Computed values

GaHg₂CuTe₄ (I4̄2m) by PET-OMat-S (machine-learned potential) -> lowest zone-center optical phonon frequency (negative if imaginary) 30.16 cm-1, lattice thermal conductivity (κ_xx + κ_yy + κ_zz)/3 at 300 K 1.409 W/m-K, κ_lat ⊥ c at 300 K 1.571 W/m-K, c-axis component of the lattice thermal conductivity tensor at 300 K 1.087 W/m-K, mean κ_lat of the monoisotopic crystal at T = 300 K 1.417 W/m-K
Ti₃S₅Se (R3), fixed Hf₃S₅Se cell by rVV10 -> lowest zone-center optical phonon frequency (negative if imaginary) -80.15 cm-1
fcc copper, uniaxial [110] strain of -1% by r2SCAN -> electron-phonon coupling strength λ 0.126, mean free path of electrons at 300 K 40.73 nm [measured: unstrained Cu (Fm-3m): electron–phonon coupling constant 0.08 (femtosecond pump-probe reflectivity)]
IrLiK₂Cl₆ (I4/m) by HSE06 -> B_0 25 GPa
Ta₃Ti₂ (R3̄m) by SevenNet-0 (machine-learned potential) -> B_0 150 GPa
ZnCo₂Ge₂ (P3̄m1) by PBEsol -> DOS within ~0.2 eV of E_F 0.667 states/eV per atom, Hill-averaged shear modulus G_H 66.09 GPa, VRH-averaged elastic modulus E 173.9 GPa, C11 231.6 GPa, C12 99.97 GPa, C13 106.6 GPa
MoW₃Se₂Te₆ (P3m1), +2.4% strain along the [11̄00] axis, no transverse cell relaxation by rVV10 -> lowest zone-center optical phonon frequency (negative if imaginary) 13.73 cm-1
skippenite (Bi₂Se₂Te) by rVV10 (remark: without LO-TO splitting) -> highest optical phonon frequency at Γ 158 cm-1 [measured: highest zone-centre phonon 159 cm⁻¹ (rhombohedral tetradymite-type, 300 K, polarised micro-Raman)]